Calculations on Ga2Al3Sb5 (space group I-4m2) (under 6 GPa) with DFT (PBE) yield a unit-cell parameter a of 4.273 Å, a unit-cell parameter c of 29.91 Å, a ρ of 5.043 g/cm3, an average distance from each atom to its closest neighbor of 2.607 Å and an average of the 4 shortest interatomic distances from the Sb site of 2.608 Å. Calculations on Ge3C (space group P3m1) (-0.8% axial strain in the [11-20] direction) with DFT-LDA yield a density of electronic states g(E) within roughly 0.2 eV on either side of the Fermi level of 0.132 states/eV per atom. With HSE06@PBE, we obtain for chalcopyrite MgSiN2 (-3.6% (001) biaxial strain, out-of-plane dimension fixed) a calculated energy band gap of 4.8 eV. Experimentally, unstrained MgSiN2 (wurtzite-type superstructure, orthorhombic, Pna21) has a band gap of 5.6 eV (powder, X-ray absorption and emission spectroscopy). Calculations on MnRuPtPd (space group Pmmm) (keeping the MnFePtPd lattice) with DFT (PBE) (remark: doubtful) yield a density of electronic states g(E) within roughly 0.2 eV on either side of the Fermi level of 1.158 states/eV per atom, a Fermi velocity averaged over the Fermi surface of 3.039 10⁵ m/s, an electron spin polarization in an energy window around EF of 33.89 % and a largest local magnetic moment (spin contribution) of 3.320 μB. With DFT (PBEsol), we obtain for BiFeO3 (space group R3m) (under 4 GPa) a density of electronic states g(E) within roughly 0.2 eV on either side of the Fermi level of 0.573 states/eV per atom, an electron spin polarization in an energy window around EF of -64.47 % and a largest local magnetic moment (spin contribution) of 2.424 μB. Experiment gives BiFeO3 (perovskite, R3c) at ambient pressure an ordered moment of 3.7 μB (for Fe, neutron diffraction). Calculations on Ga4Al4N5P3 (space group Pm) with RPBE (remark: doubtful: it includes the strain energy of another functional's geometry) yield a formation enthalpy of -0.5 eV per atom. With hybrid DFT (HSE06), we obtain for a sheet of AuCl (+0.5% biaxial strain in its plane) an ionization potential of 6.6 eV. Calculations on KNaF2 (space group R-3m) with PBE0@PBE yield a calculated minimum vertical band gap of 9.160 eV. Calculations on SnGeSe2 (space group R-3m) (shear strain of +3.6% between the [11-20] and [1-100] directions) with rev-vdW-DF2 yield an E_strain of 3.812 meV atom⁻¹ and a shear stress σs of 1.316 GPa. With HSE06@PBE, we obtain for monoclinic HfO2 (space group P21/c) a calculated energy band gap of 5.9 eV. As measured, HfO2 (P21/c) has a band gap of 5.9 eV. Calculations on Mn2GaSi (space group Pmn2_1) (opposite spins on successive (100) layers) with DFT (r2SCAN) (remark: doubtful: it includes the strain energy of another functional's geometry) yield an E − EFM (FM-initialized reference) of 126.7 meV per Mn atom. With GFN1-xTB (tight binding), we obtain for rock-salt AgCl (space group Fm-3m) a polycrystalline Poisson's ratio ν (Hill average) of 0.433, a polycrystalline P-wave velocity of 3.701 km s⁻¹, a transverse acoustic velocity vT in polycrystalline form of 1.273 km s⁻¹ and a ΘD (elastic) of 154.4 K. Measurements on it find a Poisson's ratio of 0.41 (cerargyrite), a longitudinal speed of sound of 3.132 km/s (rock salt, 293 K, Hill average of single-crystal constants, ultrasonic pulse), a transverse speed of sound of 1.206 km/s (rock salt, 300 K, Hill average of single-crystal constants, ultrasonic pulse) and a Debye temperature of 161 K (single crystal, from elastic constants). Calculations on a sheet of Bi2SSeTe (isotropic in-plane strain of -1.5%) with PET-OMat-S (machine-learned potential) yield an E_strain of 2.997 meV atom⁻¹ and a mean in-plane 2D stress (positive = tensile) of -1.042 N/m. Calculations on theta-Al2O3 (under 7.5 GPa) with DFT (PBEsol) yield a directionally averaged hole effective mass (harmonic mean) of 3.614 mₑ. With DFT (PBEsol), we obtain for Mn2FeNi (space group P4/mmm) (remark: doubtful) a density of electronic states g(E) within roughly 0.2 eV on either side of the Fermi level of 1.377 states/eV per atom and a Fermi velocity averaged over the Fermi surface of 2.643 10⁵ m/s. Calculations on Pb2BiTaO6 (space group P4/mmm) with DFT-LDA yield a formation enthalpy of -1.8 eV per atom.